First-principles data

vdW-DF-cx gives CaY [Pm-3m] (-2% uniaxial strain along [110]) a V/N of 33.9 Å³/atom.
PET-OMat-S (machine-learned potential) predicts that tetragonal Ga$_{2}$AsBi [No. 115] (at 1.5 GPa) has a V/N of 22.6 Å³/atom.
PET-OMat-S (machine-learned potential) predicts that rhombohedral InAuSb$_{2}$ [No. 160] has a V/N of 32.9 Å³/atom.
DFT (PBEsol) predicts that orthorhombic V$_{2}$W$_{2}$CN$_{3}$ [No. 25] (+2% (001) biaxial strain) has a V/N of 9.6 Å³/atom.
In experiments on unstrained CsGaS2 (C2/c), the volume is 30.83 Å³/atom (diffraction). DFT (PBE) predicts that CsGaS$_{2}$-mC16 (+1.2% (001) biaxial strain) has a V/N of 33.7 Å³/atom.
DFT (PBEsol) predicts that Cr2NbMoN4 [P3m1] has a V/N of 9.1 Å³/atom.
GFN1-xTB (tight binding) predicts that trigonal Ga$_{2}$AlP$_{2}$As [No. 156] (ε_[1-100] = -2%, uniaxial) has a V/N of 22.1 Å³/atom.
SevenNet-0 (machine-learned potential) predicts that tetragonal K$_{2}$AuInI$_{6}$ [No. 123] (at 2 GPa) has a V/N of 38.9 Å³/atom.
DFT (PBE) gives Au5Bi [R32] a V/N of 20.1 Å³/atom.
PET-OMat-S+D3(BJ) (machine-learned potential) predicts that In2PAs [R3m] has a V/N of 27.0 Å³/atom.
DFT (PBE) predicts that orthorhombic GeHfO$_{3}$ [No. 38] has a V/N of 14.3 Å³/atom.
Experimentally, Pr2O3 (P321) has a volume of 15.40 Å³/atom (diffraction). DFT (PBEsol) predicts that hexagonal dipraseodymium trioxide [No. 191] has a V/N of 20.2 Å³/atom.